Simulation summary

Ni4SiGe3 (Pm), +2% biaxial strain in the (001) plane; MACE-MPA-0 (machine-learned potential); total energy per atom referenced to zero strain: 6.123 meV atom⁻¹; average in-plane stress (tensile positive): 3.588 GPa
alpha-tin monosulfide (#62); DFT-LDA; mean atomic volume: 22.6 Å^3/atom; vs expt.: volume = 24.31 Å³/atom (diffraction)
rhombohedral AsClMg2 (#160); PET-OMat-S+D3(BJ) (machine-learned potential); softest optical mode frequency at q = 0 (negative if unstable): 62.14 cm-1
hexagonal NbSe8TaW2 (#187), -0.5% uniaxial strain parallel to [11-20]; r2SCAN+D3(BJ); average DOS within approximately ±0.4 eV of the Fermi level: 0.353 states/eV per atom; total energy per atom referenced to zero strain: 0.313 meV atom⁻¹; uniaxial stress σ (positive in tension): -0.850 GPa
rhombohedral Al2Mg3O6 (#160); GGA-PBE (remark: doubtful: it includes the strain energy of another functional's geometry); E_f: -2.72 eV per atom
Hf3ZrSe7Te, sheet, +2.4% biaxial strain in its plane; GGA-PBE; E_vac − E_CBM: 4.94 eV
Cd3HgZn2S6 (Cm); r²SCAN; hole effective mass (harmonic mean over directions): 0.400 m_0
trigonal C4GeSi3Zr2 (#156); rev-vdW-DF2; mean atomic volume: 13.8 Å^3/atom
orthorhombic AgAuGa4 (#31), -0.8% isotropic strain within the (010) plane; GGA-PBEsol; calculated Eg: 0.00 eV
Li2PbGeSe4 (I-4); RPBE; mean atomic volume: 30.6 Å^3/atom
rhombohedral As3BiGa7N3 (#160); DFT-LDA; average DOS within approximately ±0.4 eV of the Fermi level: 0.183 states/eV per atom
VMoO5, sheet, +1% uniaxial strain in its plane, at right angles to a shortest lattice vector; GGA-PBEsol; calculated Eg: 0.00 eV
rock salt silver bromide (#225), +1% biaxial (111) strain at constant perpendicular cell length; PW91; calculated Eg: 0.68 eV; vs expt.: unstrained AgBr (Fm-3m): band gap = 2.5 eV (powder, UV-vis diffuse reflectance)
AlCZr2 MAX phase (#194); GGA-PBEsol; mean atomic volume: 17.0 Å^3/atom
orthorhombic Si4TiVZr2 (#25), under 12 GPa pressure; DFT-LDA; average DOS within approximately ±0.2 eV of the Fermi level: 0.502 states/eV per atom
Li2CuCoO3 (P42/mnm); PBE+U; a-axis length: 8.777 Å; unit-cell parameter c: 3.736 Å
monoclinic iron arsenic sulfide (#14), -0.75% isotropic strain within the (001) plane; PET-OMAD-S (machine-learned potential); total energy per atom referenced to zero strain: 1.856 meV atom⁻¹; average in-plane stress (tensile positive): -2.917 GPa
orthorhombic Mg2Se3Sn (#71); r²SCAN; mean atomic volume: 23.1 Å^3/atom
hexagonal CCo4Nd (#191); GGA-PBE (remark: 4f levels left out); calculated gap between occupied and unoccupied bands at the sampled k-points (may overestimate the band gap, reported as 0 below 0.1 eV): 0.00 eV
h-tungsten trioxide (#191), under 10 GPa pressure; GGA-PBE; a-axis length: 7.317 Å; unit-cell parameter c: 3.781 Å; crystal density: 6.588 g/cc; mean nearest-neighbour (NN) spacing: 1.892 Å; minimum first-shell coordination distance d_min of W: 1.890 Å; distance from tungsten to the furthest atom in its first coordination sphere: 1.894 Å; vs expt.: WO3 (P21/c) at ambient pressure: density = 7.16 g/cm³ (specific gravity); WO3 (P6/mmm) at ambient pressure: a = 7.298, c = 3.899 Å (diffraction)
moissanite-6H (silicon carbide), +0.8% isotropic strain within the (0001) plane; GGA-PBEsol; hole effective mass (harmonic mean over directions): 0.610 m_0; vs expt.: SiC (6H, P63mc): hole mass = 1 m_e (p-type, Hall measurements)
wurtzite lanthanum nitride; r²SCAN; crystal density: 5.793 g/cc; mean nearest-neighbour (NN) spacing: 2.444 Å; a-axis length: 4.157 Å; unit-cell parameter c: 5.859 Å; average distance from the La site to its 4 nearest neighbors: 2.449 Å; vs expt.: LaN (cubic, Fm-3m): density = 6.73 g/cm³ (298 K)
hexagonal BeSiZr (#194), +0.75% isotropic strain within the (10-10) plane; HSE; calculated Eg: 0.00 eV
ilmenite-type ZnSiO3 (R-3), -0.75% uniaxial strain along [1-100]; rigid-ion Morse (force field); total energy per atom referenced to zero strain: 0.376 meV atom⁻¹; uniaxial stress σ (positive in tension): -1.891 GPa